Calculated properties

We ran PBE on Sr4SSe3 (R-3m) and found that its average volume per atom is 30 Å³/atom. We ran PBE on SnGe3HfSiN8 (Pm) (+0.75% uniaxial strain along [100]) and found that its average volume per atom is 14 Å³/atom. We ran PBE on TiCuAl4 (Amm2) (-0.5% biaxial strain in the (001) plane) and found that its average volume per atom is 15 Å³/atom. When B1 MgS (at 5 GPa) is calculated with PBE, the average volume per atom is 17 Å³/atom. Measurements on MgS (Fm-3m) at ambient pressure find a volume of 17.61 Å³/atom (diffraction). We ran PET-OMat-S+D3(BJ) (machine-learned potential) on Sc3In2N5 (R-3m) (-1.2% uniaxial strain along [0001]) and found that its average volume per atom is 12 Å³/atom. We ran PET-MAD-S 1.6 (machine-learned potential) on Cd2SSe (Pm) (-1% uniaxial strain along [100]) and found that its average volume per atom is 27 Å³/atom. When anti-CdI2-type Ti2O (at 6 GPa) is calculated with PBE, the average volume per atom is 12 Å³/atom. When rock-salt HgS is calculated with PBEsol (remark: doubtful), the average volume per atom is 20 Å³/atom. When HgS (F-43m) is measured, the volume is 25.05 Å³/atom (diffraction). When Ge2SiC (P-6m2) is calculated with rev-vdW-DF2, the average volume per atom is 20 Å³/atom. We ran PET-MAD-S 1.6 (machine-learned potential) on PbSi7 (I-42m) and found that its average volume per atom is 22 Å³/atom. When Sr2CaTi3O9 (Cmmm) is calculated with LDA, the average volume per atom is 11 Å³/atom. We ran PBE on Sb2S2Te (I4/mmm) (at 8 GPa) and found that its average volume per atom is 23 Å³/atom. We ran Stillinger-Weber (force field) on wurtzite CdSe (P63mc) and found that its average volume per atom is 28 Å³/atom. Measurements on CdSe (P63mc) find a volume of 28.05 Å³/atom (diffraction). We ran rev-vdW-DF2 on PbCdSe2 (P4mm) and found that its average volume per atom is 28 Å³/atom. When NaLaAg2Zn2 (Cm) (+0.8% uniaxial strain along [010]) is calculated with PBEsol, the average volume per atom is 21 Å³/atom. When Ba2ZrPbO6 (P4/mmm) (+1.2% biaxial strain in the (001) plane) is calculated with PBEsol, the average volume per atom is 15 Å³/atom.